Al3NAs2 [P3m1, No. 156] was studied in DFT (r2SCAN), where its cell volume per atom equals 18.3 Å^3/atom.

zirconium platinum arsenide (ZrPt5As) [P4/mmm, No. 123] was studied in PET-OMat-S (machine-learned potential), where its cell volume per atom equals 16.9 Å^3/atom.

Within rVV10, HfPt2Se5Te [P3m1, No. 156] is found to have a cell volume per atom of 24.3 Å^3/atom.

lanthanum platinum phosphide (LaPt3P) [P4mm, No. 99] was studied in hybrid DFT (HSE06), where its cell volume per atom equals 18.2 Å^3/atom.

Within AFQMC, zinc-blende BeSe [F-43m, No. 216] (10 GPa) is found to have a cell volume per atom of 15.3 Å^3/atom.

Zr3HfN2 [Amm2] was studied in PET-MAD-S 1.6 (machine-learned potential), where its cell volume per atom equals 15.9 Å^3/atom.

Within MS1, cesium calcium chloride (CsCaCl3) [P4/mbm, No. 127] is found to have a cell volume per atom of 32.7 Å^3/atom.

MoGeSi [I4mm, No. 107] was studied in DFT-PBEsol, where its cell volume per atom equals 14.1 Å^3/atom.

Within hybrid DFT (HSE06), In2SnTeO8 [Cmmm, No. 65] (6 GPa) is found to have a cell volume per atom of 11.9 Å^3/atom.

Within DFT-PBEsol, ZnCd3S4 [P63mc] is found to have a cell volume per atom of 23.2 Å^3/atom.

CaZnSSe [P-4m2, No. 115] was studied in N12, where its cell volume per atom equals 25.9 Å^3/atom.

In3NP2 [P3m1, No. 156] was studied in PET-OMat-S (machine-learned potential), where its cell volume per atom equals 22.8 Å^3/atom.

In4GaAsSb4 [R3m, No. 160] (1.5 GPa) was studied in hybrid DFT (HSE06), where its cell volume per atom equals 31.6 Å^3/atom.

Within DFT (r2SCAN), Sc4GeSe2Te [P2/m, No. 10] is found to have a cell volume per atom of 21.9 Å^3/atom.

Within r2SCAN+D3(BJ)-ATM, La2Pd2PBiO2 [P4mm] (at 2.5 GPa) is found to have a cell volume per atom of 18.9 Å^3/atom.

Measurements on unstrained PtTe2 (P-3m1) find a volume of 24.43 Å³/atom (diffraction). PtTe2 [P-3m1] (-0.8% biaxial strain in the (0001) plane) was studied in DFT (r2SCAN), where its cell volume per atom equals 26.1 Å^3/atom.

Within r2SCAN+rVV10, Mg5ZnS2Te4 [Cm, No. 8] is found to have a cell volume per atom of 28.5 Å^3/atom.

In experiments on HfNBr (Pmmn), the volume is 21.12 Å³/atom (diffraction). alpha-HfNBr was studied in HSE06+D3(BJ), where its cell volume per atom equals 20.2 Å^3/atom.

Within DFT-PBEsol, Zn7S3Te4 [Imm2] is found to have a cell volume per atom of 23.9 Å^3/atom.

Ti4SnGeAs2Te4 [I-42m, No. 121] (1.5 GPa) was studied in r2SCAN+D3(BJ), where its cell volume per atom equals 19.8 Å^3/atom.

Within HISS, B2 RhAl [Pm-3m, No. 221] is found to have a cell volume per atom of 12.9 Å^3/atom.

HgMgC4N4S4 [I-4, No. 82] was studied in DFT (r2SCAN), where its cell volume per atom equals 20.4 Å^3/atom.

Mg3CuS3Se [Cm, No. 8] was studied in hybrid DFT (HSE06), where its cell volume per atom equals 22.3 Å^3/atom.

Within GFN1-xTB (tight binding), GaAl5SbAs5 [P3m1, No. 156] is found to have a cell volume per atom of 22.6 Å^3/atom.